DFT results

With PET-OMAD-S (machine-learned potential), we obtain for K$_{5}$NaSe$_{3}$ (space group No. 189) (remark: without LO-TO splitting) a top optical phonon of 243 cm-1.
Calculations on SiGe (space group No. 156) ([0001] axis strained uniaxially by +2%) with Tersoff (force field) (remark: without LO-TO splitting) yield a top optical phonon of 498 cm-1. As measured, Si0.5Ge0.5 (diamond-type random alloy, Fd-3m) has a highest zone-centre phonon of 490 cm⁻¹ (film, 300 K, Raman scattering).
With DFT (PBEsol), we obtain for PbFCl-type SrFCl (ε$_{biax}$ = +2.4% in the (001) plane) (remark: without LO-TO splitting) a top optical phonon of 301 cm-1.
With DFT (PBEsol), we obtain for WZ AlAs (remark: without LO-TO splitting) a top optical phonon of 357 cm-1. In experiments on AlAs (zinc blende, F-43m), the highest zone-centre phonon is 363 cm⁻¹ (Raman).
With DFT (PBEsol), we obtain for Zn2SeTe (space group P3m1) (remark: without LO-TO splitting) a top optical phonon of 212 cm-1.
Calculations on cubic AlF$_{3}$ with DFT (PBEsol) (remark: without LO-TO splitting) yield a top optical phonon of 660 cm-1.
With PET-OMat-S (machine-learned potential), we obtain for Cs2Sn2Cl3Br3 (space group P4mm) (remark: without LO-TO splitting) a top optical phonon of 197 cm-1.
Calculations on PdCuNiSn (space group Pmn21) with DFT (LDA) (remark: without LO-TO splitting) yield a top optical phonon of 244 cm-1.
With PET-OMat-S+D3(BJ) (machine-learned potential), we obtain for Ga$_{4}$TeSe$_{2}$S (space group No. 156) (remark: without LO-TO splitting) a top optical phonon of 307 cm-1.
With DFT (PBEsol), we obtain for Cu2ZnGeTe4 (space group I-42m) (remark: without LO-TO splitting) a top optical phonon of 221 cm-1.
Calculations on Ga$_{2}$AlSb$_{3}$ (space group No. 119) (ε$_{biax}$ = -2% in the (001) plane) with MACE-MPA-0 (machine-learned potential) (remark: without LO-TO splitting) yield a top optical phonon of 297 cm-1.
With MACE-MPA-0 (machine-learned potential), we obtain for MnFeCo$_{2}$ (space group No. 123) (remark: without LO-TO splitting) a top optical phonon of 251 cm-1.